AM05 run on CuFeCl4 (space group Cmmm) (remark: doubtful: it relaxed to a cell whose proportions differ from the given one's by over 8%) finished: calculated E_gap = 0.00 eV
DFT-PBE run on triclinic RuP4 finished: calculated E_gap = 1.08 eV; vs observed: band gap = 0.64 eV (h, triclinic, powder, 400 to 550 K, thermal gap, twice the resistivity activation energy, resistivity vs temperature)
DFT-HSE06 run on tin scandium tantalum oxide Sn2ScTaO6 (space group Fm-3m), pressure: 5 GPa finished: calculated minimum direct band gap = 2.743 eV
MACE-MPA-0 (machine-learned potential) run on FeSi-type RuSi finished: volume = 13.2 Å^3/atom
DFT-PBEsol run on TiSiC2 (space group P3m1), (0001) biaxial strain, ε_∥ = +3%, ε_⊥ = 0 finished: ε_s = 19.9
rev-vdW-DF2 run on ZnSnO2 (space group P4/nmm) finished: density = 5.250 g/cm³, average nearest-neighbor distance ⟨d_NN⟩ = 2.141 angstrom, a-axis length = 3.942 angstrom, c = 8.796 angstrom, ⟨d⟩ from the Zn site to its 4 NNs = 2.012 angstrom
DFT-PBE run on vacancy-ordered double perovskite Cs2PtCl6 finished: Hill-averaged shear modulus G_H = 8.80 GPa, isotropic Young's modulus in the Voigt–Reuss–Hill (VRH) scheme = 22.48 GPa, c11 = 26.40 GPa, c12 = 12.06 GPa, c44 = 10.09 GPa
AM05 run on rubidium lithium iron fluoride Rb2LiFeF6 (space group P-3m1) finished: volume = 15.9 Å^3/atom; vs observed: Rb2LiFeF6 (R-3m): volume = 14.37 Å³/atom (diffraction)
DFT-PBEsol run on Ga6AlAs6Sb (space group Cm), (001) biaxial strain, ε = +0.8% (remark: doubtful: the gap is so narrow that the bands may be inverted) finished: harmonic average of the effective mass of holes over crystal directions = 0.058 m₀
GFN1-xTB (tight binding) run on gallium aluminum nitride Ga3AlN4 (space group Cm), uniaxial strain ∥ [001]: +3%, transverse dimensions constant finished: ΔE vs. the undeformed cell = 6.010 meV atom⁻¹, uniaxial stress (+ tensile, − compressive) = 4.893 GPa
PBE+U run on calcium scandium manganese oxide CaScMnO4 (space group P212121) finished: largest local spin magnetic moment μ_spin = 3.850 μB
DFT-PBE run on intermetallic V9CrFe2Ga4 (space group Pm) finished: largest local spin magnetic moment μ_spin = 0.000 μB
PBE+D3(BJ) run on 1T-HfS2 (space group P-3m1) finished: volume = 21.5 Å^3/atom
PET-MAD-S 1.6 (machine-learned potential) run on intermetallic MoNbAl4 (space group P2) finished: volume = 15.9 Å^3/atom
DFT-PBEsol run on intermetallic Mg3Bi2 (space group P-3m1), fixed Mg3Sb2 cell finished: bulk elastic modulus = 53 GPa; vs observed: unstrained Mg3Bi2 (trigonal CaAl2Si2-type, P-3m1): bulk modulus = 37 GPa (300 K, equation of state fit to powder XRD)
optB88-vdW run on hafnium zirconium sulfide HfZr2S6 (space group P-3m1) finished: harmonic average of the effective mass of holes over crystal directions = 0.781 m₀
AM05 run on Hg4SSe2Te (space group P3m1) finished: calculated E_gap = 0.00 eV
optB88-vdW run on antiperovskite Sr3SnO finished: bulk elastic modulus = 50 GPa
DFT-PBE run on scandium lead niobium oxide ScPb2NbO6 (space group Pmm2), (010) biaxial strain, ε = -1% (remark: doubtful) finished: harmonic average of the effective mass of holes over crystal directions = 0.486 m₀
revPBE run on cubic CsO4Cl finished: lowest zone-centre optic mode frequency (negative when imaginary) = 23.92 cm-1
PBE+D3(BJ) run on AlB3P4 (space group C2/m) finished: electronic density of states near the Fermi level (within about 0.4 eV) = 0.142 states/eV per atom
DFT-PBEsol run on isoferroplatinum (Pt3Fe) (remark: not the ground state) finished: Debye temperature (elastic) = 307.8 K
PET-OMat-S (machine-learned potential) run on Fe3Pt3Pd2Ni4 (space group Pmm2) finished: volume = 13.1 Å^3/atom
SCAN run on Ag2CuSn (space group P21/m) finished: electronic density of states near the Fermi level (within about 0.2 eV) = 0.244 states/eV per atom